HfTaFe4 (No. 186) / PET-OMat-S (machine-learned potential) / incompressibility: 110 GPa
MoS2, 2D form, uniaxially strained by +0.5% along a shortest lattice vector / non-SCC DFTB+LJ (tight binding) / calculated minimum direct band gap: 1.607 eV
PdRu (P4/mmm), on the lattice of NiRu / PBE / average DOS within approximately ±0.2 eV of the Fermi level: 1.241 states/eV per atom / ⟨v_F⟩: 4.906 10⁵ m/s / G_H: 200.5 GPa / E_VRH: 529.5 GPa / stiffness matrix element C11: 733.3 GPa / stiffness matrix element C12: 324.4 GPa
Mg2AgSn2 (I41/amd) / PBEsol / unit-cell edge length a: 4.691 angstrom / length of lattice vector c: 20.98 angstrom / density ρ: 5.668 g/cc / average nearest-neighbor distance: 2.812 angstrom / shortest Ag–X distance (X in the first shell): 2.787 angstrom / maximum first-shell Ag–neighbour separation r_max: 2.851 angstrom
B2 IrAl (No. 221) / LDA / average volume per atom: 13 Å^3/atom
AgCd2CCl (No. 123), shear strain of +0.75% between the [100] and [001] directions / B3LYP / calculated minimum direct band gap: 2.033 eV
C, 2D form / AM05 / lowest ω_opt(Γ) (< 0 if imaginary): 877.5 1/cm
KAgGeF6 (F-43m) / PET-MAD-S 1.6 (machine-learned potential) (remark: without LO-TO splitting) / highest Γ-point phonon frequency: 616 1/cm
Pd2Ni2GeSi3 (No. 6), -0.5% biaxial strain parallel to (001) / PBEsol / average DOS within approximately ±0.2 eV of the Fermi level: 0.346 states/eV per atom
HfZr3Ti2N6 (Cm), -0.5% biaxial strain in the (001) plane / PBEsol / unit-cell edge length a: 10.34 angstrom / b-axis length: 3.128 angstrom / length of lattice vector c: 8.895 angstrom / density ρ: 8.039 g/cc / average nearest-neighbor distance: 2.177 angstrom / shortest Ti–X distance (X in the first shell): 2.118 angstrom
BiP3Se2Te4 (Imm2) / r2SCAN / ΔH_f: 0.2 eV/atom
MnP-type FeAs / PBEsol / average volume per atom: 13 Å^3/atom [expt.: volume 13.81 Å³/atom (diffraction)]